First-principles data

Task: estimate the hybrid DFT (HSE06) result for Tb₃CuGeSe₇ in P6₃, #173 (remark: 4f moments left out).
Answer: net magnetic moment 0.00 μB/atom

Task: estimate the DFT (r2SCAN) result for Zr₈C₄O₃ in R3̄m, #166.
Answer: net magnetic moment 0.00 μB/atom

Q: What does DFT (PBEsol) give for Ta₂Nb₃C₄ in C2/m, #12?
A: The net magnetic moment is 0.00 μB/atom.

Task: estimate the DFT (r2SCAN) result for AgCd₁₅O₈Te₈ in C2, #5 (remark: the magnetic order is undecided).
Answer: net magnetic moment 0.03 μB/atom

Q: What does r2SCAN+rVV10 give for AgZnInSe₃ in I4̄2d, #122?
A: The net magnetic moment is 0.00 μB/atom.

Q: What does r2SCAN+rVV10 give for K₃DyAs₂S₈ in C2/c, #15 (remark: 4f moments left out)?
A: The net magnetic moment is 0.00 μB/atom.

Task: estimate the DFT (r2SCAN) result for ZnSc₆S₄ in C2/m, #12.
Answer: net magnetic moment 0.00 μB/atom

Task: estimate the DFT (r2SCAN) result for CuAlSi₂O₆ in C2/c, #15.
Answer: net magnetic moment 0.00 μB/atom

Task: estimate the DFT (r2SCAN) result for Zn5Se4S in I-4.
Answer: net magnetic moment 0.00 μB/atom

Task: estimate the DFT (PBEsol) result for hexagonal TiB₂.
Answer: net magnetic moment 0.00 μB/atom

Q: What does r2SCAN+rVV10 give for LiGaI3 in P21/m?
A: The net magnetic moment is 0.00 μB/atom.

Q: What does DFT (r2SCAN) give for MnFe₄B₂P in I4/mcm, #140?
A: The net magnetic moment is 1.40 μB/atom.
Experiment gives MnFe4B2P (alloy, tetragonal Cr5B3 type, I4/mcm) a saturation moment per atom of 0.9387 μB (5 K, SQUID magnetometry).

Task: estimate the DFT (r2SCAN) result for LaCuOTe in P4/nmm.
Answer: net magnetic moment 0.00 μB/atom

Q: What does DFT (r2SCAN) give for Mo₆Fe₃NiN₂ in P2₁, #4?
A: The net magnetic moment is 0.66 μB/atom.

Task: estimate the DFT (PBEsol) result for InP.
Answer: net magnetic moment 0.00 μB/atom

Task: estimate the r2SCAN+rVV10 result for SrZrO3 in Cmcm.
Answer: net magnetic moment 0.00 μB/atom

Q: What does r2SCAN+rVV10 give for BiO₂ in C2/c, #15?
A: The net magnetic moment is 0.00 μB/atom.

Q: What does r2SCAN+rVV10 give for Cs₂K₂Au in P4/mmm, #123 (remark: the magnetic order is undecided)?
A: The net magnetic moment is 0.05 μB/atom.

Q: What does hybrid DFT (HSE06) give for Sr3P2 in R-3?
A: The net magnetic moment is 0.00 μB/atom.

Q: What does hybrid DFT (HSE06) give for cubic Si₃N₄?
A: The net magnetic moment is 0.00 μB/atom.

Q: What does DFT (r2SCAN) give for RuO2 in P42/mnm?
A: The net magnetic moment is 0.00 μB/atom.

Task: estimate the B3LYP result for LuGa₃Al₈P₁₂ in P1, #1.
Answer: net magnetic moment 0.00 μB/atom

Task: estimate the r2SCANh result for Ba₈Sr₈ZrTi₁₅O₄₈ in Imm2, #44.
Answer: net magnetic moment 0.00 μB/atom

Task: estimate the DFT (r2SCAN) result for Sc₄CoAs in P4/nbm, #125.
Answer: net magnetic moment 0.00 μB/atom

Q: What does DFT (r2SCAN) give for MgHfB4 in P6/mmm?
A: The net magnetic moment is 0.00 μB/atom.

Q: What does DFT (r2SCAN) give for CsNbF6 in R-3?
A: The net magnetic moment is 0.00 μB/atom.

Task: estimate the r2SCAN+rVV10 result for Cs₂ZnBr₄ in Pnma, #62.
Answer: net magnetic moment 0.00 μB/atom

Q: What does r2SCAN+U give for MgNi₃O₄ in Pm3̄m, #221?
A: The net magnetic moment is 0.00 μB/atom.

Q: What does r2SCAN+rVV10 give for Zr₄CN₃ in R3̄m, #166?
A: The net magnetic moment is 0.00 μB/atom.

Task: estimate the optB86b-vdW result for La2N in R-3m (remark: the magnetic order is undecided).
Answer: net magnetic moment 0.09 μB/atom

Task: estimate the HSE06+D3 result for wurtzite-derived orthorhombic ZnSnN₂ in Pna2₁, #33.
Answer: net magnetic moment 0.00 μB/atom

Task: estimate the hybrid DFT (HSE06) result for ZnV₂O₆ in C2/m, #12.
Answer: net magnetic moment 0.00 μB/atom